DFT results

With PW91, we obtain for Pb2SO5 (space group C2/m) (+2% biaxial strain in the (001) plane) a mean atomic volume of 17 Å3/atom. When unstrained Pb2SO5 (C2/m) is measured, the volume is 15.39 Å³/atom (diffraction).

Calculations on Rb2CaH2Cl2 (space group P4/mmm) with HSE06@PBE yield a calculated E_gap of 5.0 eV.

Calculations on YIn2AlN4 (space group I-4m2) with r²SCAN yield a mass per unit volume of 6.796 g/cm³, an average distance from each atom to its closest neighbor of 2.165 Å, an a of 4.646 Å, a c-axis length of 9.090 Å and a mean distance between the indium site and the 6 closest atoms of 2.346 Å.

Calculations on cubic AlN (space group Fm-3m, no. 225) (-3% biaxial strain in (001), no Poisson relaxation) with GGA-PBEsol yield a lowest ω_opt(Γ) (< 0 if imaginary) of 459.7 cm⁻¹.

With HSE06, we obtain for InGaAlAs3 (space group P3m1) a calculated E_gap of 1.0 eV.

Calculations on CuAu-ordered Ga2SbAs (space group P-4m2) (at 4 GPa) with HSE06 yield a calculated E_gap of 0.6 eV. Experimentally, GaAs0.5Sb0.5 (alloy, F-43m) at ambient pressure has a band gap of 0.81 eV.

Calculations on rhombohedral Sb4SeTe5 (space group R-3m, no. 166) with rev-vdW-DF2 yield a mean atomic volume of 32 Å3/atom.

Calculations on tetragonal BNi2 (space group I4/mcm, no. 140) (-1% (100) biaxial strain) with PET-OMAD-S (machine-learned potential) yield a mean atomic volume of 8 Å3/atom. In the lab, unstrained BNi2 (I4/mcm) shows a volume of 8.82 Å³/atom (diffraction).

Calculations on orthorhombic HfN3NbV (space group Imm2, no. 44) (external pressure of 16 GPa) with MACE-MPA-0 (machine-learned potential) yield a mean atomic volume of 10 Å3/atom.

With PET-MAD-S 1.6 (machine-learned potential), we obtain for orthorhombic AuO6ScSn2 (space group Pmm2, no. 25) (external pressure of 10 GPa) a mean atomic volume of 12 Å3/atom.

With GFN1-xTB (tight binding), we obtain for trigonal AlInP2 (space group P3m1, no. 156) (-1% (11-20) biaxial strain) an energy difference ΔE with respect to the unstrained lattice of 1.843 meV per atom and an average of the two in-plane principal stresses (tension taken as positive) of -1.242 GPa.

With rVV10, we obtain for monoclinic Mo4SSe7 (space group Pm, no. 6) (+2% axial strain in the [100] direction) a mean atomic volume of 21 Å3/atom.